DFT results

LaAg₂Zn (Fm3̄m) | r2SCAN meta-GGA | volume 22.1 Å³ per atom
CsYCdF6 (Imma) | r2SCAN meta-GGA | volume 21.2 Å³ per atom
SrFe₄Sn₆ (Fmm2) | r2SCAN meta-GGA | volume 21.5 Å³ per atom
Zn₂FeV₃O₈ (R3̄m) | r2SCAN+U | volume 10.7 Å³ per atom
Rb₃Tl₃AgCl₈ (C2/m) | r2SCAN+rVV10 | volume 34.4 Å³ per atom
Y₅Ir₂Pd (I4/mcm) | r2SCAN meta-GGA | volume 24.2 Å³ per atom
V5Fe6Zn (Immm) | r2SCAN meta-GGA | volume 12.7 Å³ per atom
Ba₂AuScO₆ (Fm3̄m) | r2SCAN meta-GGA | volume 13.7 Å³ per atom
K2LiAsI6 (R-3) | r2SCAN+rVV10 | volume 36.8 Å³ per atom
Cs₂LiAmCl₆ (Fm3̄m) | r2SCAN+rVV10 | volume 28.9 Å³ per atom
EuMgSi₂O₆ (C2/c) | r2SCAN meta-GGA | volume 11.5 Å³ per atom
C₁₅H₁₅ClCuN₃ (Cmc2₁) | r2SCAN+rVV10 | volume 11.1 Å³ per atom
Y2NiSi3 (P6/mmm) | r2SCAN meta-GGA | volume 18.4 Å³ per atom
Ge₃Te₂Se (Pmmn) | r2SCAN+rVV10 | volume 25.2 Å³ per atom
Sc₂ZrRh₃ (Cmmm) | r2SCAN meta-GGA | volume 17.0 Å³ per atom
Rb₂LiInF₆ (Fm3̄m) | r2SCAN meta-GGA | volume 14.7 Å³ per atom
TlCuMnCl6 (C2) | r2SCAN+U+rVV10 | volume 26.2 Å³ per atom
CrRh₂Al₈ (Immm) | r2SCAN meta-GGA | volume 14.7 Å³ per atom
NaSe₂ (I4̄2d) | r2SCAN+rVV10 | volume 25.8 Å³ per atom [measured: volume = 26.44 Å³/atom (diffraction)]
Ba₂SrAlGe₂ (Ibam) | r2SCAN meta-GGA | volume 33.3 Å³ per atom
HfRh₄ (I4/m) | r2SCAN meta-GGA | volume 14.9 Å³ per atom
Pu(HPO₃)₂ (P3̄m1) | r2SCAN+rVV10 | volume 13.4 Å³ per atom
Co₂O₃ (Pbca) | r2SCAN+U | volume 8.3 Å³ per atom
Cs4Y3UTe8 (R-3m) | r2SCAN+rVV10 | volume 39.5 Å³ per atom
CsCN7 (P212121) | r2SCAN meta-GGA | volume 16.2 Å³ per atom [measured: volume = 15.95 Å³/atom (200 K, diffraction)]
K₂Tc₃S₆ (C2/c) | r2SCAN meta-GGA | volume 21.8 Å³ per atom
CsTl₂InF₆ (R3̄m) | r2SCAN meta-GGA | volume 23.3 Å³ per atom
Pt₂RhGe (Fmmm) | r2SCAN meta-GGA | volume 14.8 Å³ per atom
CuAuZn₂ (Pmmn) | r2SCAN meta-GGA | volume 14.1 Å³ per atom [measured: CuAuZn2 (Fm-3m): volume = 14.38 Å³/atom (diffraction)]
YSc₂In (I4̄m2) | r2SCAN meta-GGA | volume 25.2 Å³ per atom
CrFeB (Ima2) | r2SCAN meta-GGA | volume 9.2 Å³ per atom
KCr₃O₅ (C2/m) | r2SCAN+U | volume 11.4 Å³ per atom